## Ca3V2O8 in Fddd, (011) surface
r2SCAN results
remark: perhaps lowered by a distortion
surface energy: 1.0 J/m2

## WTa₄C₅ in #87
r2SCAN results
theoretical band gap: 0.0 eV

## MoW₄ in #139, (112) slab
r2SCAN results
surface energy: 3.7 J/m2

## Be₃TeSe₂ in #119
DD-r2SCANH with spin-orbit coupling results
excess of the least direct gap over the band gap by DD-r2SCANH: 0.33 eV

## Cu₇Mn in #225
r2SCAN results
net magnetic moment: 0.0 μB/atom

## Th₂CH₂ in #164
PBEsol results
net magnetic moment: 0.0 μB/atom

## Cu16Mg7PdSi8Se24S8 in Cm, (11-1) surface
r2SCAN results
surface energy: 0.5 J/m2

## Pd₃Ta in #194
r2SCAN results
formation energy: -0.4 eV/atom
measured: Pd3Ta (I4/mmm): formation enthalpy = -144.4 kJ/mol (direct synthesis calorimetry at 1473 K)

## BiNbO4 in P2/c, (100) surface
r2SCAN results
surface energy: 0.6 J/m2

## Ni₂₃Ge₆Te₄ in #38
r2SCAN+rVV10 results
formation energy: -0.2 eV/atom

## In₂Mn₃Cl₈ in #166
r2SCAN+rVV10 results
elongation of the equilibrium shape: 1
flatness of the equilibrium shape: 2.14
share of the equilibrium shape on its main form of face: 43 %
mean surface energy of the equilibrium shape: 0.19 J/m²
formation energy of a 5 nm particle: -1.389 eV per atom
sphericity of the equilibrium shape: 0.85

## Ga₃Cu₃Si₅P₈S₄ in #82
HSE06 results
theoretical least direct gap: 1.96 eV
density: 3.51 g/cm³
energy above competing phases: 20 meV/atom

## GaAlIr2Te8 in Cm
r2SCAN+D4 results
net magnetic moment: 0.0 μB/atom

## Li5NbO5 in C2/m, (010) surface
r2SCAN results
ionization energy: 5.7 eV

## TcGe in P213
r2SCAN results
volume: 14 Å³/atom

## AlPt₅Ti in #123, (112) slab
r2SCAN results
surface energy: 1.9 J/m2